Compound & Space group & System & Functional & Remark & Theoretical band gap [eV] & experimental value \\
\hline
Au8Ge & I4/mmm, tetragonal & - & DFT-HSE06 & - & 0.00 & - \\
NbWPtCu & Pmm2, orthorhombic & - & DFT (LDA) & - & 0.00 & - \\
Ba2SrCdTe4 & Imma, orthorhombic & Imma-ordered, unlike-pair fraction 62% & M06-2X & - & 3.90 & - \\
SrCuSeF & P4/nmm, tetragonal & +1.5% equibiaxial strain in (001), other strain components zero & DFT-HSE06 & - & 2.36 & SrCuSeF (P4/nmm): optical gap = 2.8 eV (at an unstated temperature, by optical transmission, on a film) \\
Nb3Co2Rh & Cm, monoclinic & - & DFT-r2SCAN & - & 0.00 & - \\
NaCuZrS3 & Cmcm, orthorhombic & - & WC & - & 0.54 & band gap = 1.4 eV (powder, diffuse reflectance) \\
Rh2MnIn & P4/mmm, tetragonal & magnetic ordering: UUD & DFT-HSE06 & - & 0.00 & - \\
La2AgAs2O & C2/m, monoclinic & keeping the La2AgP2O lattice & BLYP & - & 0.31 & - \\
Sc4BiSe3 & Pmmm & - & DFT (LDA) & - & 0.00 & - \\
ZnGa6Al & P4/mmm, tetragonal & at 10 gigapascals & DFT-HSE06 & - & 0.00 & - \\
Ag6CdIn & P4/mmm, tetragonal & - & r2SCAN+SOC & - & 0.00 & - \\
C8H18N2O4 & C2/m, monoclinic & at 4 gigapascals & HSE06+D3(BJ) & - & 6.62 & - \\
CoPt6Sn & P4/mmm, tetragonal & +2% isotropic strain within the (001) plane & DFT-HSE06 & - & 0.00 & - \\
SnMoS2Se2 & Pm, monoclinic & at 2 gigapascals & DFT-r2SCAN & - & 0.00 & - \\
SrAg2SnS3Se & P21, monoclinic & - & MN15 & - & 2.57 & - \\
Hg2Mg3SSe4 & R3m, rhombohedral & +2.4% [0001] uniaxial strain, lateral dimensions fixed & DFT-PBEsol & doubtful: the gap is so narrow that the bands may be crossed or inverted & 0.10 & - \\